First-principles data

compound; space group; system; method; remark; result; lab value
PaIr3 intermetallic; Pm-3m; -; r2SCAN+rVV10; -; volume 16.6 Å³/atom; volume = 16.57 Å³/atom (diffraction)
Tl2Hg5Te8; I-4m2; -; r2SCAN+rVV10; -; "density 7.61 g/cm³; energy above competing phases 32 meV/atom; cohesive energy 2.03 eV/atom"; -
gadolinium copper oxide Gd3CuO6; P-1; -; r2SCAN+U; -; bulk modulus 137 GPa; -
HgBeTe2; I-42d; (110) surface; r2SCAN; -; surface energy 0.26 J/m2; -
magnesium cadmium telluride Mg4CdTe5; I-4; -; HSE06; -; "computed least direct gap 2.90 eV; computed band gap with spin-orbit coupling 2.61 eV"; -
Nd4Rh7Bi6 intermetallic; Im-3m; -; r2SCAN; 4f moments left out; net moment 0.00 μB/atom; -
Zn3As2O6; Pbam; -; G0W0@r2SCAN (with r2SCAN's spin-orbit coupling added); -; "computed least direct gap by G0W0 with spin-orbit coupling 5.90 eV; computed excess of the least direct gap over the band gap by G0W0 with spin-orbit coupling 0.00 eV"; -
tantalum aluminum carbide Ta5Al3C; P63/mcm; B in an interstitial position (B_i); r2SCAN; -; "binding energy of one added B atom -1.58 eV; volume that one added B atom takes up 7.5 Å³; change of the cell's net moment with one B atom added 0.00 μB"; -